Simulation summary

ordered Cd0.8Zn0.2S (space group I-4m2, #119) by PET-MAD-S 1.6 (machine-learned potential) (remark: without LO-TO splitting) -> highest zone-center phonon frequency 303 cm⁻¹
La3Au3Sb2AsH3 (space group R3, #146) by SCAN -> volume 19.8 Å³ per atom
ordered YTe0.5S0.5 (space group P6_3/mmc, #194) by PBEsol (remark: without LO-TO splitting) -> highest zone-center phonon frequency 322 cm⁻¹
bismuth oxyselenide (Bi2O2Se) (space group I4/mmm, #139), -0.75% uniaxial strain along [100] by LAK -> volume 19.5 Å³ per atom [experimental value: unstrained Bi2O2Se (I4/mmm): volume = 18.49 Å³/atom (diffraction)]
CdSnSTe (space group Cm, #8), at 1.5 GPa by PBEsol -> longest distance from S to its first shell of neighbours 2.921 Å, change in volume -2.492 %
CsRbOsO4 (space group I-4, #82) by r2SCAN -> formation energy -1.46 eV per atom
InBiTa2O8 (space group I-4), on the lattice of InBiV2O8 by HSE06 -> calculated smallest direct gap 4.584 eV, hole mass (harmonic mean over directions) 2.590 m_e
PdLi4 (space group Immm, #71) by AM05 -> density of states within about 0.2 eV of the Fermi level 0.341 states/eV per atom
PdCoO2 delafossite, +2% uniaxial strain along [0001] by r²SCAN+SOC -> density of states within about 0.2 eV of the Fermi level 0.136 states/eV per atom
RbTmSe2 (space group R-3m, #166) by SevenNet-l3i5 (machine-learned potential) (remark: without LO-TO splitting) -> highest zone-center phonon frequency 163 cm⁻¹
Cs2KMoBr6 (space group Fm-3m, #225) by HSE06 -> shear modulus (Hill average) 6.22 GPa, Young's modulus (Hill average) 16.40 GPa, elastic constant C11 34.69 GPa, elastic constant C12 5.13 GPa, elastic constant C44 3.18 GPa, Poisson's ratio (Hill average) 0.318
Fe2CoPt8 (space group C2/m, #12) by EAM (force field) -> volume 13.8 Å³ per atom
Y2InGaAl3P7 (space group Cm, #8) by PET-OMat-S+D3(BJ) (machine-learned potential) -> lowest optical phonon at the zone centre (negative if imaginary) 17.49 cm⁻¹
CrRuFeGa (space group F-43m, #216) by LAK -> net magnetic moment 0.94 μB per atom
Cr6IrRh (space group Pm-3), -2% biaxial strain in the (001) plane by PBEsol -> volume 11.8 Å³ per atom
scandium monotelluride (ScTe) (space group P6_3/mmc, #194), -1% biaxial strain in the (0001) plane by HSE06 -> calculated band gap 0.00 eV
VPd3 (space group Pm-3m, #221) by MEAM (force field) -> bulk modulus 221 GPa [experimental value: VPd3 (I4/mmm): bulk modulus = 180.3 GPa (ultrasonic sound velocities at 10 MHz)]
Cs2HgF6 (space group Fm-3m, #225) by PBEsol -> reflectance at 589 nm 7.229 %, refractive index at 589 nm 1.730, extinction coefficient at 589 nm 0.076, refractive index at 193 nm 1.727, extinction coefficient at 193 nm 0.170
inverse perovskite Ti3InN by PBEsol+DMFT -> largest lasting moment of a d shell in the paramagnet 0.264 μB, largest instantaneous moment of a d shell 1.623 μB, mass enhancement of the quasiparticles 1.342
Cu10AlPt (space group P-62m, #189), on the lattice of Cu10AlIn by r2SCAN -> mean distance to the nearest neighbour 2.584 Å, mean distance from the Pt site to its 12 nearest neighbours 2.616 Å
Si2PN3 (space group P2_1, #4), on the lattice of Ge2PN3 by evGW0@r²SCAN -> onset of strong absorption (10 per μm) 3.389 eV, reflectance at 589 nm 21.70 %, refractive index at 589 nm 2.744, extinction coefficient at 589 nm 0.000, refractive index at 193 nm 2.515, extinction coefficient at 193 nm 1.633
C4H12F4O2Te2Sn2 (space group P-1, #2) by SevenNet-0+D3(BJ) (machine-learned potential) (remark: without LO-TO splitting) -> highest zone-center phonon frequency 3120 cm⁻¹
Au9CuNi2 (space group Cmmm, #65) by PBEsol -> volume 15.4 Å³ per atom
In4CuO7 (space group C2/m), at 4 GPa by HSE12s -> calculated band gap 0.00 eV
HfZr4Zn (space group P4/mmm, #123) by rMS-RPBEl -> formation energy -0.07 eV per atom
rutile-type iridium oxide, +4.5% shear strain between [110] and [001] by LDA -> density of states within about 0.2 eV of the Fermi level 0.454 states/eV per atom, energy relative to the unstrained cell 7.519 meV/atom, shear stress 5.203 GPa
TiNb4 (space group C2/m, #12), +1.6% uniaxial strain along [100], other dimensions held by PBEsol -> density of states within about 0.2 eV of the Fermi level 1.462 states/eV per atom, energy relative to the unstrained cell 2.936 meV/atom, uniaxial stress, positive in tension 3.480 GPa
Mo3WS12 (space group Cm) by LC-ωPBE -> onset of strong absorption (10 per μm) 6.406 eV, reflectance at 589 nm 16.11 %, refractive index at 589 nm 2.341, extinction coefficient at 589 nm 0.000, refractive index at 193 nm 3.553, extinction coefficient at 193 nm 0.157
Zr4GaSiC2 (space group P-6m2, #187), +2.4% biaxial strain in the (10-10) plane by PBEsol -> calculated band gap 0.00 eV
Ni2Cu2Al3 (space group I4mm), -1.2% biaxial strain in the (001) plane by HSE06 -> volume 12.1 Å³ per atom
ordered Pd5AuSe0.5S0.5 (space group I4/mmm, #139), -1% uniaxial strain along [001] by mTASK -> density of states within about 0.4 eV of the Fermi level 0.568 states/eV per atom
Au7Al (space group Fm-3m, #225) by PBEsol (remark: without LO-TO splitting) -> highest zone-center phonon frequency 188 cm⁻¹